DFT results

compound & space group & case & theory & remark & result & expt. \\
\hline
CO2 & Pnma & started as Pna21 & HSE06+D3 & doubtful: two programs disagree under rVV10 & cell length a 9.155 angstrom & - \\
Li2Ba2SbBi & P-6m2 & - & DFT-HSE06 & - & cell length a 4.949 angstrom; cell parameter along the c axis 9.195 angstrom; density ρ 5.272 g/cm^3; nearest-neighbor distance averaged over all atoms 3.122 angstrom; min. Ba–1NN distance 3.651 angstrom; maximum first-shell Ba–neighbour separation r_max 3.684 angstrom & - \\
wurtz-stannite GaCd2AgS4 & - & -3.6% uniaxial strain along [001] & DFT-r2SCAN & - & cell length a 8.270 angstrom; lattice parameter b 7.016 angstrom; cell parameter along the c axis 6.396 angstrom; density ρ 4.749 g/cm^3; nearest-neighbor distance averaged over all atoms 2.371 angstrom; min. Ag–1NN distance 2.551 angstrom & GaCd2AgS4 (Pmn21): a = 8.139, b = 6.939, c = 6.601 Å (on the paper's own axes); unstrained GaCd2AgS4 (orthorhombic, Pmn21): density = 4.726 g/cm³ (X-ray density) \\
Ag3Rb2CsAs2 & R-3m & -1.5% biaxial strain in the (0001) plane & DFT-HSE06 & - & cell length a 6.234 angstrom; cell parameter along the c axis 22.25 angstrom; density ρ 5.170 g/cm^3; nearest-neighbor distance averaged over all atoms 2.979 angstrom; min. As–1NN distance 2.552 angstrom; maximum first-shell As–neighbour separation r_max 2.552 angstrom & - \\
C3ClN & P2_1/m & at 3 GPa & HSE06+D3 & - & cell length a 4.736 angstrom; lattice parameter b 5.633 angstrom; cell parameter along the c axis 5.786 angstrom; density ρ 1.865 g/cm^3; nearest-neighbor distance averaged over all atoms 1.264 angstrom & - \\
AgCNS & C2/c & -1.5% biaxial strain in the (100) plane & DFT-r2SCAN & - & cell length a 8.887 angstrom; lattice parameter b 7.972 angstrom; cell parameter along the c axis 8.020 angstrom; density ρ 3.891 g/cm^3; nearest-neighbor distance averaged over all atoms 1.527 angstrom; min. Ag–1NN distance 2.128 angstrom & AgCNS (C2/c): a = 8.792, b = 7.998, c = 8.207 Å (293 K, X-ray diffraction, on the paper's own axes); unstrained AgCNS (C2/c): density = 3.746 g/cm³ \\
Sn2Ga4FeSc2 & I4/mmm & -0.75% biaxial strain in the (001) plane & DFT-r2SCAN & - & cell length a 4.190 angstrom; cell parameter along the c axis 19.16 angstrom; density ρ 6.539 g/cm^3; nearest-neighbor distance averaged over all atoms 2.645 angstrom; min. Ga–1NN distance 2.442 angstrom; maximum first-shell Ga–neighbour separation r_max 3.036 angstrom & - \\
Ge2Sb2Se5 & Cm & +1% uniaxial strain along [100] & DFT-r2SCAN & - & cell length a 12.86 angstrom; lattice parameter b 5.707 angstrom & - \\
CH4P2Te & P2_12_12 & at 0.5 GPa & HSE06+D3 & - & cell length a 4.043 angstrom; lattice parameter b 9.884 angstrom; cell parameter along the c axis 6.915 angstrom; density ρ 2.471 g/cm^3; nearest-neighbor distance averaged over all atoms 1.532 angstrom & - \\
Ca4Sr2SeTe5 & C2/m & +1% uniaxial strain along [010] & DFT-HSE06 & - & cell length a 7.844 angstrom; lattice parameter b 13.76 angstrom; cell parameter along the c axis 7.839 angstrom; density ρ 4.387 g/cm^3; nearest-neighbor distance averaged over all atoms 3.146 angstrom; min. Te–1NN distance 3.173 angstrom & - \\
Y2Ru3Cu & R-3m & +2.4% biaxial strain in the (0001) plane & DFT-r2SCAN & - & cell length a 5.376 angstrom; cell parameter along the c axis 12.78 angstrom; density ρ 8.481 g/cm^3; nearest-neighbor distance averaged over all atoms 2.789 angstrom; min. Y–1NN distance 3.096 angstrom; maximum first-shell Y–neighbour separation r_max 3.293 angstrom & - \\
Co2TaY2 & Immm & - & DFT-r2SCAN & doubtful & cell length a 3.811 angstrom & - \\
ReRh3As4 & Pm & -2% biaxial strain in the (001) plane & DFT-r2SCAN & - & cell length a 5.571 angstrom; lattice parameter b 3.457 angstrom; cell parameter along the c axis 6.394 angstrom; density ρ 10.72 g/cm^3; nearest-neighbor distance averaged over all atoms 2.435 angstrom; min. Rh–1NN distance 2.439 angstrom & - \\
Ni4Pt4Fe & I4/mmm & - & DFT-PBEsol & - & cell length a 7.821 angstrom; cell parameter along the c axis 3.726 angstrom; density ρ 15.61 g/cm^3; nearest-neighbor distance averaged over all atoms 2.512 angstrom & - \\
GaTi3N & Cmcm & - & DFT-PBEsol & - & cell length a 3.069 angstrom; lattice parameter b 10.52 angstrom; cell parameter along the c axis 8.224 angstrom; density ρ 5.686 g/cm^3; nearest-neighbor distance averaged over all atoms 2.184 angstrom & - \\
Zn2BaAs2 & P-3m1 & +2% biaxial strain in the (0001) plane & DFT-r2SCAN & - & cell length a 4.368 angstrom; cell parameter along the c axis 7.510 angstrom; density ρ 5.593 g/cm^3; nearest-neighbor distance averaged over all atoms 2.715 angstrom; min. Zn–1NN distance 2.568 angstrom; maximum first-shell Zn–neighbour separation r_max 2.611 angstrom & - \\